formula & symmetry & functional & remark & result & observed \\
\hline
Cs2Ba2AsSb & P4mm & SevenNet-0 (machine-learned potential) & doubtful: it relaxed to a cell whose proportions differ from the given one's by over 8% & second-order elastic constant C44 6.36 GPa; Poisson's ratio (Voigt–Reuss–Hill average) 0.299; longitudinal sound velocity vl (polycrystalline) 2.431 km s⁻¹; polycrystalline shear wave velocity 1.301 km s⁻¹; Debye characteristic temperature from elastic data 117.6 K & - \\
RaZn2P2 & P-3m1 & PET-MAD-S 1.6 (machine-learned potential) & - & second-order elastic constant C44 31.74 GPa; Poisson's ratio (Voigt–Reuss–Hill average) 0.244; longitudinal sound velocity vl (polycrystalline) 4.142 km s⁻¹; polycrystalline shear wave velocity 2.409 km s⁻¹; Debye characteristic temperature from elastic data 279.3 K & - \\
K2LiMnH6 & No. 164 & DFT (LDA) & - & second-order elastic constant C44 4.97 GPa; highest spin magnetic moment among all atomic sites 1.640 μB; Poisson's ratio (Voigt–Reuss–Hill average) 0.253; longitudinal sound velocity vl (polycrystalline) 4.258 km s⁻¹; polycrystalline shear wave velocity 2.448 km s⁻¹; Debye characteristic temperature from elastic data 349.9 K & - \\
Al & Fm-3m & DFT-r2SCAN & - & second-order elastic constant C44 45.60 GPa; Poisson's ratio (Voigt–Reuss–Hill average) 0.306; longitudinal sound velocity vl (polycrystalline) 7.256 km s⁻¹; polycrystalline shear wave velocity 3.838 km s⁻¹; Debye characteristic temperature from elastic data 508.2 K & C44 = 28.3 GPa (fcc, single crystal), Poisson's ratio = 0.34, longitudinal speed of sound = 6260 m/s, or 6.26 km/s (from measured elastic properties), transverse speed of sound = 3040 m/s (298 K, rolled), Debye temperature = 428 K (fcc) \\